| Compound | Space group | Case | Theory | Result | observed |
|---|---|---|---|---|---|
| hexagonal AlNiZr | P-62m | - | PBE | cell length a 6.881 Å; cell length c 3.529 Å; crystal density 6.090 g/cm3; average nearest-neighbor distance 2.587 Å; min. internuclear distance 2.458 Å | a = 6.915 Å (X-ray diffraction) |
| cubic Bi3Sr4 | I-43d | - | PBEsol | cell length a 10.04 Å | a = 10.101 Å (diffraction) |
| monoclinic PdTi4Zr3Si8 | Pm | - | PBE | cell length a 8.513 Å; b lattice parameter 3.702 Å; cell length c 8.529 Å; lattice angle β of the conventional cell 106.2 ° | - |
| Bi2Sb2S3Te3 | Cm | - | PBE+D3(BJ) | cell length a 20.00 Å; b lattice parameter 4.156 Å; cell length c 7.085 Å; crystal density 6.537 g/cm3; average nearest-neighbor distance 2.777 Å; lattice angle β of the conventional cell 100.3 ° | - |
| cubic VTl3Se4 | I-43m | arsenic atom occupying a selenium lattice site (As_Se), As doping level: 25% | PBEsol | cell length a 7.562 Å; mean dopant–nearest-neighbour distance 2.421 Å; volume change per atom -6.184 % | - |
| MoSeTe | P-6m2 | under -0.75% of biaxial strain in the (0001) plane | rev-vdW-DF2 | cell length a 3.358 Å; cell length c 13.66 Å | - |
| rhombohedral CdPbSSe | R3m | bismuth atom occupying a lead lattice site (BiPb), 1 out of 7 | PBEsol | cell length a 4.063 Å; cell length c 19.92 Å; doped-site bond distance d_avg, averaged over the 6 nearest neighbours 2.908 Å; volume change per atom -0.050 % | - |
| C14 Co2Ta | - | aluminum atom occupying a cobalt lattice site (AlCo) (site 2 of 2), 1 out of 24 | PBE | cell length a 4.783 Å; cell length c 7.728 Å; doped-site bond distance d_avg, averaged over the 6 nearest neighbours 2.407 Å; volume change per atom 0.564 % | - |